DFT results

As measured, AlSrH5 (Pbcm) has a volume of 10.49 Å³/atom (diffraction). Within r2SCAN, AlSrH5 in #57 is found to have a volume of 10.4 Å³ per atom.